DFT results

Within r2SCAN+U, FeMo3O6 (space group Pc, No. 7) is found to have a volume of 11.6 Å3/atom.

Within r²SCAN, Nb7S8 (space group P3m1, No. 156) is found to have a volume of 16.9 Å3/atom.

Sr3LaWN5 (space group P-1) was studied in r²SCAN, where its volume equals 17.8 Å3/atom.

NiPd8Sr3 (space group R3m, No. 160) was studied in r²SCAN, where its volume equals 19.1 Å3/atom.

Within r2SCAN+rVV10, AgFe5Se2 (space group P4mm, No. 99) is found to have a volume of 17.4 Å3/atom.

Mo9Si (space group P-1, No. 2) was studied in r²SCAN, where its volume equals 15.3 Å3/atom.

CaGa2O5Pt (space group Cmcm, No. 63) was studied in r²SCAN, where its volume equals 14.0 Å3/atom.

As2BaCaPt (space group C2/m, No. 12) was studied in r²SCAN, where its volume equals 25.8 Å3/atom.

Within r²SCAN, NaC4O3N2H4Br (space group C2/c, No. 15) is found to have a volume of 11.8 Å3/atom. In the lab, it shows a volume of 11.88 Å³/atom (298 K, diffraction).

Within r²SCAN, NdInVN3 (space group P21/c) is found to have a volume of 14.9 Å3/atom.

Within HSE, Be3CaO4 (space group P-62c, No. 190) is found to have a volume of 9.7 Å3/atom.

Within r²SCAN, Nb2Se3 (space group P21/m) is found to have a volume of 20.6 Å3/atom. Measurements on it find a volume of 20.02 Å³/atom (diffraction).